Calculated properties

We ran revPBE+D3 on YbPO4 [I41/amd] (remark: without LO-TO splitting) and found that its maximum zone-center phonon frequency (no LO-TO splitting) is 1019 cm^-1. When YbPO4 (I41/amd) is measured, the highest zone-centre phonon is 1065 cm⁻¹ (295 K, micro-Raman).

When BaLiB₉O₁₅ [R-3c, rhombohedral] is calculated with SCAN, the unit-cell parameter a is 11.002 Å and the cell length c is 17.000 Å. In the lab, BaLiB9O15 (R-3c) shows a = 10.982, c = 17.067 Å (diffraction).